Benchmark for Cs2MoC2O4S5 (Pna21)

Volume
- calculated, r²SCAN: 22.95 Å³/atom
- experiment: 22.09 Å³/atom (diffraction)